Computed values

Calculations on the (211) face of tetragonal Zr2Si in I4/mcm, tetragonal with DFT-r2SCAN yield a surface energy σ of 2.07 J m⁻². With HSEsol, we obtain for Cu2Al2Se3S in C2 an E_f of -0.85 eV atom⁻¹. Calculations on rhombohedral Li3ScO3 in R-3, rhombohedral with r²SCAN+rVV10 yield an E_f of -2.70 eV atom⁻¹. Calculations on the (101) face of tetragonal SrPd2Zn2 in I4/mmm, tetragonal with DFT-r2SCAN yield a work function of 2.92 eV. With the study of doping limits (r²SCAN+rVV10, against HSE06's band edges), we obtain for monoclinic InNb3O9 in P2_1, monoclinic a CBM energy minus n-type Fermi-level pinning energy of 0.08 eV and an E_pin(p-type) − E_VBM of 2.35 eV. With DFT-PBEsol, we obtain for monoclinic Pd7Se2 in P2_1/c, monoclinic a calculated E_gap of 0.00 eV. With DFT-r2SCAN, we obtain for dilute-limit Co incorporation in beta-Ta in P4_2/mnm, tetragonal a solution energy of Co on the Ta site of -0.05 eV, a ΔH_sol(Co on Ta site) at saturation of 0.47 eV and a volume change per Co atom substituting for Ta of -9.0 Å^3. Calculations on B1 CaO (without spin polarization) with r²SCAN+U+rVV10 yield a mean atomic volume of 13.7 Å³ per atom. Experiment gives CaO (Fm-3m) a volume of 13.94 Å³/atom (298 K, diffraction).